Calculated properties

Within HSE06 hybrid DFT, tetragonal Mg-La-Ga compound MgLaGa2 (P4/mmm, tetragonal) (remark: without LO-TO splitting) is found to have a highest zone-center phonon of 221 cm-1.

tetragonal Cu-Ni-Co compound Cu2NiCo (P4/mmm, tetragonal) was studied in DFT-LDA, where its magnetic moment equals 0.52 μB/atom.

β-beryllium oxide (-1.2% biaxial strain parallel to (100)) was studied in r2SCAN meta-GGA, where its calculated smallest direct gap equals 8.237 eV. Measurements on unstrained BeO (wurtzite, P63mc) find a band gap of 10.6 eV.

Ti3AlC (Pm-3m) was studied in DFT (PBEsol), where its lowest optical phonon at the zone centre (negative if imaginary) equals 227.2 cm⁻¹.

NbCu2Pt (P4/mmm) was studied in DFT (PBEsol), where its resistivity times mean free path, ρλ (in the basal plane) equals 5.873 10⁻¹⁶ Ω m², its Poisson's ratio (Hill average) equals 0.440, its longitudinal speed of sound in a polycrystal equals 4.308 km/s, its transverse speed of sound in a polycrystal equals 1.412 km/s and its elastic Debye temperature equals 198.0 K.

Within HSE06 hybrid DFT, Ta2VMo3 (P4/mmm) (on the lattice of Ta2NbMo3) is found to have a density of states within about 0.2 eV of the Fermi level of 0.696 states/eV per atom.

Within SCAN+rVV10, Ga3InS6 (R3) is found to have a volume of 18.9 Å³/atom.

Within PET-OMat-S+D3(BJ) (machine-learned potential), orthorhombic Sr2CuPdCl8 (strontium copper palladium chloride) (Fmmm, orthorhombic) (remark: not the ground state) is found to have a formation energy of -1.73 eV/atom.

Within HISS, AgAl4 (R-3m) is found to have a calculated band gap of 0.00 eV.

monoclinic Mg3Ge2CN6 (C2/m, monoclinic) was studied in DFT (PBEsol), where its mean electronic relative permittivity equals 5.479 and its long-wavelength refractive index (mean over directions) equals 2.341.

tetragonal GeSiCSn (P-4m2, tetragonal) was studied in DFT (PBEsol), where its density of states within about 0.2 eV of the Fermi level equals 0.240 states/eV per atom.

Within HSE06 hybrid DFT, orthorhombic Mn2Al2SiGe (Imma, orthorhombic) (remark: doubtful) is found to have an energy of mixing from MnAlGe and MnAlSi in the P4/nmm structure of 4.122 meV/atom.

cubic krypton (Pm-3n, cubic) (pressurized to 6 GPa) was studied in GLLB-SC, where its calculated band gap equals 11.11 eV. As measured, Kr (solid) at ambient pressure has a band gap of 11.6 eV (between occupied and unoccupied single-particle bands).

triclinic AgCuIn2SeS3 (P1, triclinic) was studied in DFT (PBEsol), where its volume equals 23.0 Å³/atom.

orthorhombic PbHg2ZnS4 (lead mercury zinc sulfide) (Pmm2, orthorhombic) was studied in r2SCAN meta-GGA, where its highest zone-centre vibration of the computed cell equals 310.2 cm⁻¹.

cubic Ni-Cu-Zn compound NiCu2Zn (Fm-3m, cubic) was studied in WC, where its density of states within about 0.2 eV of the Fermi level equals 0.430 states/eV per atom and its mean Fermi velocity equals 7.403 10⁵ m/s.

Within PET-MAD-S 1.6+D3(BJ) (machine-learned potential), monoclinic Cd5ZnS4Te2 (Cm, monoclinic) is found to have an elastic Debye temperature of 196.2 K.

trigonal Co-Au-Cu compound CoAuCu (P3m1, trigonal) (+3% biaxial strain parallel to (11-20)) was studied in DFT (PBEsol), where its magnetic moment equals 0.57 μB/atom.

Within r2SCAN+D3(BJ), W2SnS3Se3 (Cm) is found to have a hole mass (harmonic mean over directions) of 0.806 m_e.

monoclinic Sr2AsBr (C2/m, monoclinic) was studied in r2SCAN+D3(BJ), where its mean electronic relative permittivity equals 5.092 and its long-wavelength refractive index (mean over directions) equals 2.256.

Within rVV10, hexagonal W4VC5 (tungsten vanadium carbide) (P-6m2, hexagonal) (remark: doubtful: it includes the strain energy of another functional's geometry) is found to have a formation energy of -0.10 eV/atom.

Ca2Os2Ge2C (C2/m) was studied in r2SCAN meta-GGA (remark: doubtful: two programs disagree under PBEsol; without LO-TO splitting), where its highest zone-center phonon equals 935 cm-1.

orthorhombic In3GaP2As2 (Amm2, orthorhombic) (under +2.25% shear between [100] and [010]) was studied in HSE06 hybrid DFT (remark: doubtful: the differences between the cells may be largely numerical noise or rounding; without LO-TO splitting), where its highest zone-center phonon equals 332 cm-1.

orthorhombic GaAl4As4Sb (Imm2, orthorhombic) was studied in DFT-LDA, where its hole mass (harmonic mean over directions) equals 0.196 m_e.